rev-vdW-DF2 run on CdPbAsCl (P3m1, trigonal), at 4.5 GPa finished: volume = 24 Å³/atom
DFT (PBE) run on ordered BiIn0.5Ga0.5O3 (P-6m2, hexagonal) (remark: doubtful: it includes the strain energy of another functional's geometry) finished: formation energy = -1.4 eV/atom
DFT (PBE) run on PdAuSn2 (P-3m1, trigonal), +1.5% uniaxial strain along [0001] finished: mean transverse strain = -0.496 %
r2SCAN meta-GGA run on Na2Te3 (Cmce, orthorhombic) (remark: doubtful: it includes the strain energy of another functional's geometry) finished: formation energy = -0.7 eV/atom
DFT (PBE) run on ordered Sn0.5Ge0.5Se0.25Te0.75 (Cm, monoclinic), -0.8% uniaxial strain along [001] finished: volume = 29 Å³/atom
PET-OMat-S (machine-learned potential) run on NbInBi (Cc, monoclinic) finished: volume = 24 Å³/atom
rev-vdW-DF2 run on GeBi2S2Te2 (R3m, rhombohedral) finished: lattice constant a = 4.129 Å, lattice constant c = 39.12 Å, density = 6.985 g/cm³, mean distance to the nearest neighbour = 2.855 Å
r2SCAN meta-GGA run on CsHg4As3 (P4/mmm, tetragonal) finished: volume = 29 Å³/atom
DFT (PBE) run on moissanite-6H (SiC) finished: static dielectric constant = 10; vs experiment: static permittivity 9.7 (6H)
DFT (PBE) run on CaMnSSe (Cm, monoclinic), -0.8% uniaxial strain along [100] finished: largest spin moment on one atom = 4.647 μB
SevenNet-l3i5 (machine-learned potential) run on B2 FeAl (remark: without LO-TO splitting) finished: highest zone-center phonon frequency = 338 cm-1
PBE0@PBE run on wurtzite ZnSe (P63mc), +1.5% biaxial strain in the (0001) plane finished: computed smallest direct gap = 2.834 eV; vs experiment: unstrained ZnSe (wurtzite, P63mc): band gap 2.8 eV (300 K, direct)
GW (G0W0@PBEsol) run on lithium niobite (LiNbO2), +1% biaxial strain in the (0001) plane finished: computed band gap = 2.4 eV
DFT (PBEsol) run on cubic K3ScF6 (remark: doubtful) finished: hole mass (harmonic mean over directions) = 5.332 m_e
DFT (PBEsol) run on Se (Pm-3m, cubic), +3.6% biaxial strain in the (001) plane, other dimensions held finished: density of states within about 0.2 eV of the Fermi level = 0.527 states/eV per atom, mean in-plane stress, positive in tension = 5.730 GPa
DFT (PBEsol) run on GaVC2 (P63mc) (remark: doubtful) finished: volume = 12 Å³/atom
r2SCAN meta-GGA run on FeCoB2 (I-4m2, tetragonal) (remark: doubtful: it includes the strain energy of another functional's geometry) finished: formation energy = -0.3 eV/atom
DFT (PBEsol) run on W3Co3Ge2Si (P-6, hexagonal) finished: formation energy = -0.1 eV/atom
HSE06@PBE run on InGaAlN3 (Cm), +1.2% biaxial strain in the (010) plane finished: computed smallest direct gap = 2.062 eV
DFT (PBEsol) run on RhPtCo3Al10 (Pm, monoclinic), +2.25% biaxial strain in the (001) plane, other dimensions held finished: mean distance to the nearest neighbour = 2.468 Å, shortest distance from Co to its first shell of neighbours = 2.393 Å, longest distance from Co to its first shell of neighbours = 2.715 Å
PET-OMat-S (machine-learned potential) run on ordered Zr0.4Ti0.6N (Immm, orthorhombic) finished: lowest optical phonon at the zone centre (negative if imaginary) = 129.7 cm⁻¹
DFT-LDA run on TiZn2 (Fd-3m), started as Fd-3m (remark: doubtful: it includes the strain energy of another functional's geometry) finished: energy relative to the P63/mmc structure = -8.31 meV/atom
PBEsol0 run on ordered Hf0.25Zr0.75O2 (P-4m2, tetragonal) finished: computed smallest direct gap = 6.478 eV
optB88-vdW run on Ni2AsSb (P-6m2), at 2 GPa finished: density of states within about 0.2 eV of the Fermi level = 0.581 states/eV per atom, mean Fermi velocity = 5.549 10⁵ m/s
PBE+D3(BJ) run on ordered W0.75Mo0.25Se2 (Imm2, orthorhombic), +2% biaxial strain in the (010) plane, other dimensions held finished: computed band gap = 0.8 eV
MS2 run on HfZr2SiO8 (C2/m, monoclinic), -3% uniaxial strain along [100], other dimensions held finished: computed band gap = 2.8 eV
rev-vdW-DF2 run on rock-salt PbSe finished: Poisson's ratio (Hill average) = 0.260, longitudinal speed of sound in a polycrystal = 3.306 km/s, transverse speed of sound in a polycrystal = 1.882 km/s, elastic Debye temperature = 201.9 K; vs experiment: Poisson's ratio 0.29 (300 K, ultrasonic pulse-echo), longitudinal speed of sound 3200 m/s, or 3.2 km/s (300 K, ultrasonic pulse-echo), transverse speed of sound 1760 m/s (NaCl type), Debye temperature 153 K (rock salt, ceramic, calorimetric, low-temperature heat capacity)
SevenNet-0 (machine-learned potential) run on AgTlI2 (I4/mcm, tetragonal), -1% biaxial strain in the (001) plane finished: lowest optical phonon at the zone centre (negative if imaginary) = 15.31 cm⁻¹
GW (G0W0@PBEsol) run on tetragonal BaTiO3 (P4mm, tetragonal), -1.5% biaxial strain in the (001) plane finished: computed smallest direct gap = 4.012 eV; vs experiment: unstrained BaTiO3 (P4mm): smallest direct gap 3.05 eV (298 K, optical absorption)
r²SCAN+D3(BJ) run on ordered GaTe0.5Se0.25S0.25 (P3m1, trigonal) finished: hole mass (harmonic mean over directions) = 0.210 m_e
DFT (PBEsol) run on MgZnO2 (Cm), -3% uniaxial strain along [100], other dimensions held finished: energy relative to the unstrained cell = 6.428 meV/atom, uniaxial stress, positive in tension = -5.494 GPa
PET-OMat-S (machine-learned potential) run on ordered Mo0.4W0.6N (P-6m2, hexagonal) finished: elastic constant C44 = 85.18 GPa, Poisson's ratio (Hill average) = 0.335, longitudinal speed of sound in a polycrystal = 6.331 km/s, transverse speed of sound in a polycrystal = 3.151 km/s, elastic Debye temperature = 483.8 K